Computed values

[HSE06] gittinsite (ZrCaSi2O7): computed direct band gap = 6.607 eV
[PET-OMat-S (machine-learned potential)] hexagonal RhSrAs [P63/mmc]: second-order elastic constant C44 = 24.43 GPa, polycrystalline Poisson's ratio ν (Hill average) = 0.331, longitudinal acoustic velocity (polycrystalline average) = 4.046 km s⁻¹, v_t (polycrystal) = 2.036 km s⁻¹, θ_D^el = 236.4 K
[r²SCAN] trigonal GaCu2ScO4 [P-3m1]: unit cell dimension a = 3.099 Å, c-axis lattice parameter = 11.45 Å, theoretical density = 5.331 g cm⁻³, mean NN distance = 1.894 Å, minimum distance from O to its nearest neighbors = 1.833 Å, maximum first-shell O–neighbour separation r_max = 2.034 Å
[PET-MAD-S 1.6 (machine-learned potential)] tetragonal AuBaSeF [P4/nmm]: lowest zone-center optical phonon frequency (negative if imaginary) = -57.83 cm^-1
[GGA-PBEsol] rhombohedral PtRhO2 [R-3m]: computed band gap E_g = 0.00 eV
[r²SCAN] ScPtBi [F-43m]: cell volume per atom = 22.8 Å3/atom
[r²SCAN] tetragonal GdTeSe2O [P4/nmm], shear strain of +3.6% between the [100] and [001] directions: net magnetization = 1.40 μB per atom
[GGA-PBEsol] cubic HgCs2Se [Fm-3m] (remark: without LO-TO splitting): highest phonon wavenumber at q = 0 (without LO–TO splitting) = 80 cm^-1
[optPBE-vdW] tetragonal AlZn2AuTe4 [I-42m], at the lattice parameters of AgZn2AlTe4: computed band gap E_g = 0.46 eV
[r2SCAN+rVV10] PbO [Pmn21]: cell volume per atom = 18.7 Å3/atom [measured: PbO (P4/nmm): volume 19.68 Å³/atom (77 K, diffraction)]
[SOGGA11] monoclinic BiLaNa2Se4 [P2/m] (remark: without LO-TO splitting): highest phonon wavenumber at q = 0 (without LO–TO splitting) = 189 cm^-1
[HSE06] cubic FeEu2H6 [Fm-3m], +1% (001) biaxial strain: net magnetization = 1.56 μB per atom